First-principles data

crystal	space group	case	theory	remark	result	experiment
HgMnSSe	Cm	-	TPSS	doubtful: it includes the strain energy of another functional's geometry	E_form -0.30 eV per atom	-
GeGa4Te7	P-3m1	-	PET-OMAD-S (machine-learned potential)	doubtful: it includes the strain energy of another functional's geometry	E_form -0.17 eV per atom	-
WSeTe	P-6m2	-	rVV10	-	theoretical direct band gap 0.745 eV	-
SnHf2Cd3O9	P3m1	-	MACE-MPA-0 (machine-learned potential)	-	cell volume per atom 13.8 Å³/atom	-
ordered Hf0.5Ti0.5O2	P21	uniaxially strained by +3% along [001]	r2SCAN	-	longest O–X distance (X = first-shell neighbor) 2.271 Å; mean transverse strain ε_trans -0.604 %	-
InScSTe2	-	sheet, +1% biaxial strain in its plane	LAK	-	E(ε) − E(0) 1.646 meV atom⁻¹; average in-plane stress (tensile positive) 1.070 N/m	-
TaHfCSi	R3m	-	r2SCAN	-	cell volume per atom 14.7 Å³/atom	-
omega-phase Hf	-	-	PBEsol	-	DOS within ~0.2 eV of E_F 0.818 states/eV per atom	-
ordered In0.5Al0.5N	P3m1	ε_biax = +1.5% in the (0001) plane, all other strains zero	r²SCAN+D3(BJ)	-	total (electronic + ionic) dielectric constant 10.4	-
Al4Ti	R-3m	fixed CoAl4 cell	LAK	-	DOS within ~0.2 eV of E_F 0.442 states/eV per atom	-
GeSn5	P3m1	-3% uniaxial strain along [0001]	LAK	-	DOS within ~0.2 eV of E_F 0.052 states/eV per atom	-
AlIn4P2Sb3	R3m	+2.25% (0001) biaxial strain	PBEsol	-	E(ε) − E(0) 9.037 meV atom⁻¹; mean in-plane normal stress in the tension-positive convention 2.114 GPa	-
In2PAs	Pmm2	-	HSE06	-	theoretical E_gap 0.64 eV	-
ZnPdBaAs2	C2/m	+2.4% (001) biaxial strain	r2SCAN	-	DOS within ~0.2 eV of E_F 0.467 states/eV per atom	-
MoTaB2	R-3m	-	MACE-MPA-0 (machine-learned potential)	-	E_form -0.47 eV per atom	-
Os2CdZn4Ga	R-3m	-	PET-OMAD-S (machine-learned potential)	-	E_form 0.32 eV per atom	-
AgGaSi	F-43m	-	PW91	-	DOS within ~0.2 eV of E_F 0.299 states/eV per atom; average band velocity magnitude at E_F 9.235 10⁵ m/s	-
WVO4	Cmmm	spins alternating (010) planes	r2SCAN	doubtful: it includes the strain energy of another functional's geometry	energy relative to the ferromagnetically initialized configuration 62.78 meV per V atom	-
PbNiTh	P-62m	-	r2SCAN	-	cell volume per atom 22.7 Å³/atom	-
Pb3Sn	P3m1	pressure: 1.5 GPa	PET-OMat-S (machine-learned potential)	-	cell volume per atom 39.8 Å³/atom	-
pyrite-type PdS2	-	-	optB86b-vdW	doubtful: it includes the strain energy of another functional's geometry	energy relative to the Pbca phase 27.49 meV atom⁻¹	-
Si2GeO6	C222	+2% biaxial strain in the (010) plane	PBEsol	-	electron effective mass 0.54 m_0	-
V2SSe3	P3m1	on the lattice of Mo2SSe3	vdW-DF-cx	-	DOS within ~0.2 eV of E_F 0.471 states/eV per atom; spin polarisation in the vicinity of the Fermi level -15.37 %; maximum spin magnetic moment on a single atom 0.798 μ_B	-
Zn3SeTe2	P3m1	-	Stillinger-Weber (force field)	-	bulk modulus B_0 69 GPa	-
HfTeSe	P-3m1	+2.25% shear strain between [1-100] and [11-20]	optB88-vdW	-	DOS within ~0.4 eV of E_F 0.172 states/eV per atom; E(ε) − E(0) 1.715 meV atom⁻¹; shear stress component 0.866 GPa	-
TiMgO3	P4mm	-	GW (G₀W₀@PBE)	-	theoretical E_gap 4.57 eV	TiMgO3 (R-3): band gap 3.7 eV (298 K)
NbSSe	-	2D sheet, uniaxial strain of +1.5% in the sheet plane, transverse to the shortest primitive vector, no Poisson relaxation	PET-MAD-S 1.6 (machine-learned potential)	-	E(ε) − E(0) 1.589 meV atom⁻¹; uniaxial stress as force per unit width (positive for tension) 1.006 N/m	-
AlPd3	Pm-3m	-	PBE	-	calculated density 9.648 g/cm3; average nearest-neighbor distance 2.762 Å; lattice constant a 3.906 Å; ⟨d_NN⟩ (Al site, 12-fold coordination) 2.762 Å	-
cubic perovskite TiSrO3	-	-	PET-OMAD-S+D3(BJ) (machine-learned potential)	without LO-TO splitting	highest-frequency Γ mode without LO–TO splitting 543 1/cm	highest zone-centre phonon 546 cm⁻¹ (cubic perovskite, earlier experimental reports)
YAl2	Fd-3m	-1% biaxial strain in the (001) plane	PET-MAD-S 1.6 (machine-learned potential)	-	cell volume per atom 19.9 Å³/atom	-
SnGeSSe	-	sheet	HSE06@PBE	-	theoretical direct band gap 1.553 eV	-
AuPt	R-3m	-	MACE-MPA-0 (machine-learned potential)	-	Hill-averaged shear modulus G_H 42.84 GPa; Young's modulus (Voigt–Reuss–Hill average) 119.9 GPa; stiffness matrix element C11 299.8 GPa; stiffness matrix element C12 176.8 GPa; stiffness matrix element C13 150.4 GPa; stiffness matrix element C33 255.9 GPa	-